Computed values

crystal; space group; method; elastic stiffness c33 [GPa]; elastic stiffness c44 [GPa]; elastic stiffness c66 [GPa]; measured
C15 CaAl2; Fd-3m, No. 227; HSE; 118; 41.9; 41.9; -
tetragonal TbB4; P4/mbm, No. 127; RPBE; 417; 105; 127; -
orthorhombic Rb2CuCl4; Cmce, No. 64; MS2; 27.1; 13.4; 5.5; -
KI; Fm-3m; rVV10; 36.4; 3.4; 3.4; C44 = 3.7 GPa (cubic, single crystal, 298 K)
zinc-blende CdS; -; vdW-DF-cx; 71.1; 23.7; 23.7; -
α-Fe2O3; R-3c, No. 167; HSEsol; 341; 94.2; 101; C33 = 299.2 GPa (single crystal, 298 K, ultrasonic), C44 = 85.69 GPa (hematite, single crystal, 298 K), C66 = 93.5 GPa (hematite, single crystal)
skutterudite LaRu4P12; -; BEEF-vdW; 282; 102; 102; -
NbSe3; P21/m; SCAN; 84.3; 32.3; 14.4; -
cubic NiS2; -; optB88-vdW; 152; 54.8; 54.8; -
cubic Li2O; Fm-3m, No. 225; BLYP; 203; 54.4; 54.4; C44 = 67 GPa
pyrite-type PtSb2; Pa-3, No. 205; HSEsol; 278; 64.0; 64.0; C44 = 59 GPa (pyrite, single crystal, 298 K, ultrasonic pulse-echo)
L12 ZrRh3; -; optB86b-vdW; 339; 152; 152; -
hcp Re; P63/mmc; RPBE; 649; 150; 167; C33 = 717 GPa (hexagonal, single crystal, 293 K, ultrasonic), C44 = 168.5 GPa (hexagonal, single crystal, 293 K, ultrasonic), C66 = 171.4 GPa (hexagonal, single crystal, 298 K)
zircon GdVO4; -; rVV10; 288; 42.0; 13.4; -
Ti2AlC MAX phase; P63/mmc, No. 194; r²SCAN+rVV10; 298; 121; 131; -
half-Heusler ZrNiSn; F-43m, No. 216; revPBE; 222; 65.1; 65.1; -